Calculated properties

- LuAgV4O12 in P-1, No. 2: DFT-PBEsol a-axis length 5.564 angstrom, unit-cell parameter b 7.095 angstrom, unit-cell edge length c 7.154 angstrom, ρ 4.278 g cm⁻³, mean nearest-neighbor separation 1.761 angstrom
- HfNbO4 in P-4m2, No. 115, -1% uniaxial strain along [001]: DFT-PBEsol a-axis length 3.547 angstrom, unit-cell edge length c 4.985 angstrom, ρ 8.881 g cm⁻³, mean nearest-neighbor separation 2.053 angstrom, minimum first-shell distance around Hf 2.063 angstrom, maximum distance from Hf to its first-shell neighbors 2.063 angstrom
- Sr2NiWO6 in I4/m, No. 87: DFT-PBE (remark: not the ground state) a-axis length 5.589 angstrom, unit-cell edge length c 8.013 angstrom, ρ 6.817 g cm⁻³, mean nearest-neighbor separation 2.082 angstrom [lab value: a = 5.541, c = 7.926 Å (1.5 K, neutron powder diffraction); Sr2NiWO6 (tetragonal double perovskite, I4/m): density 6.97 g/cm³ (powder, nanostructure, 292 K, X-ray density, nanocrystalline, 49 nm crystallites, XRD Rietveld refinement)]
- ordered W0.5Mo0.5N in Imm2, No. 44, +1.2% biaxial strain in the (001) plane: DFT-PBE a-axis length 2.905 angstrom, unit-cell parameter b 5.819 angstrom, unit-cell edge length c 4.934 angstrom, ρ 12.26 g cm⁻³, mean nearest-neighbor separation 2.178 angstrom, minimum first-shell distance around W 2.190 angstrom
- layered hexagonal AlN in P63/mmc, at 10 GPa: DFT-PBEsol a-axis length 3.262 angstrom, unit-cell edge length c 4.058 angstrom, ρ 3.640 g cm⁻³, mean nearest-neighbor separation 1.883 angstrom [lab value: AlN (wurtzite, P63mc) at ambient pressure: density 3.27 g/cm³ (ceramic)]
- RuIn3 in P42/mnm, No. 136: DFT-r2SCAN a-axis length 7.030 angstrom, unit-cell edge length c 7.306 angstrom, ρ 8.195 g cm⁻³, mean nearest-neighbor separation 2.672 angstrom [lab value: a = 6.995, c = 7.236 Å (powder X-ray diffraction)]
- KNaAl2Te4 in I422, -1.5% uniaxial strain along [001]: DFT-PBEsol a-axis length 8.342 angstrom, unit-cell edge length c 6.741 angstrom, ρ 4.435 g cm⁻³, mean nearest-neighbor separation 2.824 angstrom, minimum first-shell distance around Te 2.641 angstrom, maximum distance from Te to its first-shell neighbors 2.641 angstrom
- Na3OCl in Pm-3m, +1% biaxial strain in the (111) plane: DFT-PBEsol a-axis length 4.502 angstrom, ρ 2.192 g cm⁻³, mean nearest-neighbor separation 2.434 angstrom, minimum first-shell distance around O 2.251 angstrom, maximum distance from O to its first-shell neighbors 2.251 angstrom, relative change in the (111) interplanar spacing -0.682 % [lab value: unstrained Na3OCl (Pm-3m): a = 4.492 Å (295 K, powder X-ray diffraction)]
- CsTe2O6 in R-3m, No. 166, -1% biaxial strain in the (11-20) plane: DFT-PBEsol (remark: doubtful: the cells may differ in a second way, such as a distortion that only some of them made, so their differences needn't come from the stated change) a-axis length 7.312 angstrom, unit-cell edge length c 18.14 angstrom, ρ 5.681 g cm⁻³, mean nearest-neighbor separation 2.106 angstrom, minimum first-shell distance around O 1.960 angstrom, maximum distance from O to its first-shell neighbors 1.990 angstrom [lab value: unstrained CsTe2O6 (R-3m): a = 7.279, c = 18.3 Å (298 K, neutron powder diffraction)]
- CsKCr4As4 in C2/m, at 4 GPa: DFT-PBE a-axis length 16.31 angstrom, unit-cell parameter b 3.756 angstrom, unit-cell edge length c 6.543 angstrom, ρ 5.746 g cm⁻³, mean nearest-neighbor separation 2.584 angstrom, minimum first-shell distance around As 2.405 angstrom
- Al4GeSiS10 in Pmn21: DFT-PBE a-axis length 7.179 angstrom, unit-cell parameter b 9.967 angstrom, unit-cell edge length c 9.796 angstrom, ρ 2.507 g cm⁻³, mean nearest-neighbor separation 2.230 angstrom, minimum first-shell distance around Al 2.248 angstrom
- AuAsSSe in Amm2, No. 38, at 1 GPa: DFT-PBEsol a-axis length 3.760 angstrom, unit-cell parameter b 3.470 angstrom, ρ 8.029 g cm⁻³, mean nearest-neighbor separation 2.538 angstrom, average of the 8 shortest interatomic distances from the As site 2.863 angstrom
- layered perovskite Sr2MoO4 in I4/mmm, +3% biaxial strain in the (001) plane: DFT-PBEsol a-axis length 3.995 angstrom, unit-cell edge length c 12.55 angstrom, ρ 5.559 g cm⁻³, mean nearest-neighbor separation 2.126 angstrom, minimum first-shell distance around Mo 1.998 angstrom, maximum distance from Mo to its first-shell neighbors 2.053 angstrom [lab value: unstrained Sr2MoO4 (K2MgF4 type, I4/mmm): a = 3.92, c = 12.84 Å]
- NaLa2FeO6 in R-3, No. 148: DFT-r2SCAN a-axis length 5.676 angstrom, unit-cell edge length c 13.17 angstrom, ρ 6.134 g cm⁻³, mean nearest-neighbor separation 1.995 angstrom
- ZrC in P63/mmc: DFT-r2SCAN a-axis length 3.366 angstrom, unit-cell edge length c 5.316 angstrom, ρ 6.573 g cm⁻³, mean nearest-neighbor separation 2.354 angstrom, minimum first-shell distance around Zr 2.354 angstrom, maximum distance from Zr to its first-shell neighbors 2.354 angstrom [lab value: ZrC (Fm-3m): density 6.7 g/cm³ (theoretical density)]
- MnZnSe2 in P3m1, No. 156, -1.6% biaxial strain in the (11-20) plane: DFT-PBEsol a-axis length 4.012 angstrom, unit-cell edge length c 6.535 angstrom, ρ 4.986 g cm⁻³, mean nearest-neighbor separation 2.446 angstrom, minimum first-shell distance around Se 2.428 angstrom, maximum distance from Se to its first-shell neighbors 2.491 angstrom [lab value: unstrained Zn0.5Mn0.5Se (alloy, wurtzite, P63mc): density 4.7869 g/cm³ (X-ray density, X-ray diffraction)]
- Pb3HgVP4 in P-43m, No. 215, at 2 GPa: DFT-PBEsol a-axis length 6.144 angstrom, ρ 7.140 g cm⁻³, mean nearest-neighbor separation 2.521 angstrom, minimum first-shell distance around V 2.222 angstrom, maximum distance from V to its first-shell neighbors 2.222 angstrom, ΔV/V0 -3.376 %
- CrNiAs in P-62m, -1.5% uniaxial strain along [11-20]: DFT (LDA) a-axis length 5.865 angstrom, unit-cell edge length c 3.623 angstrom, ρ 8.654 g cm⁻³, mean nearest-neighbor separation 2.301 angstrom, minimum first-shell distance around Cr 2.412 angstrom, maximum distance from Cr to its first-shell neighbors 3.070 angstrom [lab value: unstrained CrNiAs (P-62m): a = 6.102, c = 3.654 Å (diffraction)]
- Ba3TiO5 in I4/mcm, No. 140, at 8 GPa: DFT-PBE a-axis length 7.147 angstrom, unit-cell edge length c 11.74 angstrom, ρ 5.980 g cm⁻³, mean nearest-neighbor separation 2.205 angstrom, minimum first-shell distance around Ba 2.610 angstrom, maximum distance from Ba to its first-shell neighbors 2.958 angstrom
- InGa3As2Sb2 in Amm2, No. 38: DFT-r2SCAN a-axis length 4.241 angstrom, unit-cell parameter b 8.530 angstrom, unit-cell edge length c 12.06 angstrom, ρ 5.463 g cm⁻³, mean nearest-neighbor separation 2.560 angstrom, minimum first-shell distance around Sb 2.601 angstrom
- Li2SnWO6 in R3, No. 146: DFT-r2SCAN a-axis length 5.129 angstrom, unit-cell edge length c 13.71 angstrom, ρ 6.581 g cm⁻³, mean nearest-neighbor separation 1.944 angstrom
- Al3P2As in C222, No. 21, +1.6% biaxial strain in the (001) plane: DFT-PBEsol a-axis length 5.628 angstrom, unit-cell parameter b 16.88 angstrom, unit-cell edge length c 5.447 angstrom, ρ 2.796 g cm⁻³, mean nearest-neighbor separation 2.399 angstrom, minimum first-shell distance around Al 2.386 angstrom
- In3GaP2As2 in Cm: DFT-r2SCAN a-axis length 13.81 angstrom, unit-cell parameter b 4.165 angstrom, unit-cell edge length c 7.232 angstrom, ρ 5.075 g cm⁻³, mean nearest-neighbor separation 2.485 angstrom, lattice parameter β (conventional cell) 99.93 deg
- Cs2AgYCl6 in Fm-3m, No. 225: DFT-PBEsol a-axis length 10.57 angstrom, ρ 3.802 g cm⁻³, mean nearest-neighbor separation 2.839 angstrom, minimum first-shell distance around Cl 2.606 angstrom, maximum distance from Cl to its first-shell neighbors 2.678 angstrom [lab value: a = 10.693 Å (elpasolite (cubic K2NaAlF6 type), powder X-ray diffraction)]